First-principles data

crystal, space group, system, method, atomic volume [Å³ per atom], measured
MgSnN2, "P3m1, No. 156", under biaxial strain of -3% in the (0001) plane, PBE, 14, -
Pb2Bi2Te5, Cm, -, PBEsol, 35, -
HgZn5S6, Pm, -, r2SCAN, 21, -
Si-XII, -, under biaxial strain of -1% in the (0001) plane, PBEsol, 18, unstrained Si (Fd-3m): volume 20.02 Å³/atom (diffraction)
B31 NiSi, -, under biaxial strain of +1.2% in the (001) plane, LDA, 12, unstrained NiSi (Pnma): volume 12.10 Å³/atom (diffraction)
HfNbB2, "Pmn21, No. 31", -, r2SCAN, 12, -
InGaPAs, "I212121, No. 24", -, SevenNet-0 (machine-learned potential), 25, -
CoNi7Ge4Si4, "Pm, No. 6", under biaxial strain of +1% in the (010) plane, PBEsol, 12, -